DFT results

crystal, symmetry, case, theory, remark, result, experimental value
Sb, Pm-3m, -, MACE-MPA-0 (machine-learned potential), -, shear modulus (VRH average) 24.23 GPa; VRH Young's modulus 61.93 GPa; single-crystal elastic constant C11 125.9 GPa; single-crystal elastic constant C12 6.81 GPa; single-crystal elastic constant C44 11.90 GPa; νH 0.278, "Sb (R-3m): Young's modulus = 77.9 GPa (as-cast); Sb (rhombohedral, R-3m): Poisson's ratio = 0.33 (polycrystal, derived from measured elastic moduli); Sb (trigonal, R-3m): shear modulus = 20 GPa"
HgZn2Cd2STe4, P1, P1 order with 50% unlike pairs, GGA-PBEsol, -, energy per atom referenced to the C2 atomic arrangement 10.76 meV atom⁻¹, -
tetragonal CoGe2, "P4_2/mnm, tetragonal", +2% equibiaxial strain in (001), PET-OMat-S (machine-learned potential), -, volume per atom 17.4 Å3/atom, -
tetragonal CuRh, "I4_1/amd, tetragonal", -, r2SCAN meta-GGA, -, crystal density 10.81 g/cm^3; mean distance to the closest neighbouring atom 2.623 Å; lattice parameter a 3.709 Å; cell parameter along the c axis 7.437 Å; ⟨d⟩ from the Cu site to its 12 NNs 2.625 Å, -
rhombohedral Ag3AsS3Te, "R3m, rhombohedral", -, PET-MAD-S 1.6 (machine-learned potential), doubtful: it relaxed to a cell whose proportions differ from the given one's by over 8%, formation energy 0.00 eV atom⁻¹, -
Ni3Sn2Sb, P4/mmm, -, DFT-LDA, doubtful, DOS within ~0.2 eV of EF 0.458 states/eV per atom, -
tetragonal AlHf5Rh4, "P4/mmm, tetragonal", -, GGA-PBEsol, -, DOS within ~0.2 eV of EF 0.793 states/eV per atom, -
tetragonal AlFeGa, "I4mm, tetragonal", -, HSE06 hybrid DFT, -, calculated smallest valence-to-conduction band gap at the same k-point 1.502 eV, -
rhombohedral CaNi3O8Ru, "R-3m, rhombohedral", at the lattice parameters of BaRuNi3O8, GGA-PBEsol, -, magnetic moment 0.14 μB per atom, -
hexagonal AlRhU, "P-62m, hexagonal", -, N12, -, magnetic moment 0.66 μB per atom, "net moment = 0.35 μB/atom (at 2 K, by magnetometry, on a single crystal)"
trigonal BaIrO6Pt, "P312, trigonal", +0.5% equibiaxial strain in (0001), MACE-MPA-0 (machine-learned potential), -, energy difference ΔE with respect to the unstrained lattice 0.438 meV atom⁻¹; direction-averaged in-plane stress σip (positive for tension) 0.879 GPa, -
Nb10Si7, P-31m, -, r2SCAN meta-GGA, -, volume per atom 16.0 Å3/atom, -